First-principles data

r²SCAN predicts that Tc₃Mo₂N₃ [P6̄m2] has a bulk modulus of 359 GPa.
r²SCAN+rVV10 predicts that LuO₃H₃ [P6₃] has a formation energy of -2.09 eV per atom.
r²SCAN predicts that CdHg₄Pb₂F₁₀ [P4/nmm] has a net magnetic moment of 0.00 μB per atom.
GGA-PBE predicts that LiB₄N₄ [P6̄m2] has a bulk modulus of 132 GPa.
HSE gives hexagonal antiperovskite Ba3SbN [P63/mmc] a net magnetic moment of 0.00 μB per atom.
HSE gives MoCaF₆ [Fm3̄m] a net magnetic moment of 0.00 μB per atom.
GGA-PBE predicts that VCrO₃ [R3c] has a volume of 9.8 Å³ per atom.
r²SCAN+rVV10 predicts that VCsO₃ [Pbcm] has a formation energy of -2.59 eV per atom.
r²SCAN+rVV10 gives TcAgCl₆ [Pc] a formation energy of -0.88 eV per atom.
GGA-PBE gives IrAuF₈ [P2/m] a net magnetic moment of 0.20 μB per atom.
r²SCAN+rVV10 gives BeP₂O₆ [P6₁] a theoretical least direct gap of 7.13 eV.
r²SCAN+U predicts that Fe₉Li₇O₁₆ [P1] has a density of 3.73 g/cm³ and an energy above competing phases of 25 meV/atom.
r²SCAN predicts that TiCaNaF₆ [P3̄1c] has a density of 2.96 g/cm³, an energy above competing phases of 68 meV/atom and a cohesive energy of 5.12 eV/atom.
r²SCAN+rVV10 gives ordered K₀.₅Na₀.₅Se [P6₃/mmc] a formation energy of -1.03 eV per atom.
As measured, ZnTe (zincblende, F-43m) has a formation enthalpy of -120.5 kJ/mol (298 K). GGA-PBE gives ZnTe [P6₄22] a formation energy of -0.32 eV per atom.
r²SCAN gives Al₂HgO₄ [C2/m] a net magnetic moment of 0.00 μB per atom.
r²SCAN+rVV10 predicts that K2AgBi [Cmcm] has a shear modulus of 9 GPa and a Young's modulus of 24 GPa.
As measured, MnF3 (C2/c) has a volume of 12.55 Å³/atom (diffraction). r²SCAN+U+rVV10 predicts that MnF₃ [R3̄] has a volume of 12.4 Å³ per atom.
r²SCAN+rVV10 gives Mg₂PoTe [P6̄m2] a density of 5.88 g/cm³, an energy above competing phases of 25 meV/atom and a cohesive energy of 3.00 eV/atom.
When NiMnSi (Pnma) is measured, the net moment is 0.873 μB/atom. GGA-PBE predicts that NiMnSi [P6̄2m] has a largest atomic moment of 2.84 μB, a magnetisation of 0.95 T, a size of the spin polarisation at Fermi level of 38 % and a lead of parallel spins over the best other order of 57 meV per magnetic atom.
r²SCAN+rVV10 predicts that TlCuThTe3 [Cmcm] has a formation energy of -0.86 eV per atom.
r²SCAN predicts that Ni₂KGeP [Cm] has a density of 4.32 g/cm³, an energy above competing phases of 30 meV/atom, a cohesive energy of 3.90 eV/atom and a states at Fermi level of 0.36 per eV per atom.
Experimentally, NaOH (Cmcm) has a density of 2.03 g/cm³ and a cohesive energy of 999.75 kJ/mol (298 K). r²SCAN+rVV10 gives NaOH [Pbcm] a density of 2.38 g/cm³, an energy above competing phases of -143 meV/atom and a cohesive energy of 3.58 eV/atom.
r²SCAN+rVV10 gives RhLiSe₂ [Pnnm] a volume of 16.7 Å³ per atom.
r²SCAN+U predicts that CrSr₂F₆ [I4/mmm] has a formation energy of -3.61 eV per atom.
r²SCAN predicts that WBeBa₂O₆ [Fm3̄m] has a density of 7.60 g/cm³ and a cohesive energy of 6.02 eV/atom.
GGA-PBE gives K3CoS3 [C2/m] a formation energy of -0.85 eV per atom.
HSE predicts that LiOH·H₂O [C2/m] has a theoretical least direct gap of 6.88 eV.
GGA-PBE predicts that RuZr₅Sb₃ [P6₃/mcm] has a volume of 21.4 Å³ per atom.
GGA-PBE gives La3Pt2 [P4/mbm] a formation energy of -0.93 eV per atom.
r²SCAN+U gives MnY₂SbO₇ [Imma] a volume of 12.2 Å³ per atom.
r²SCAN predicts that BaNa₁₂Cs₄ [P6̄m2] has a density of 1.68 g/cm³, a cohesive energy of 1.01 eV/atom and a states at Fermi level of 0.711 per eV per atom.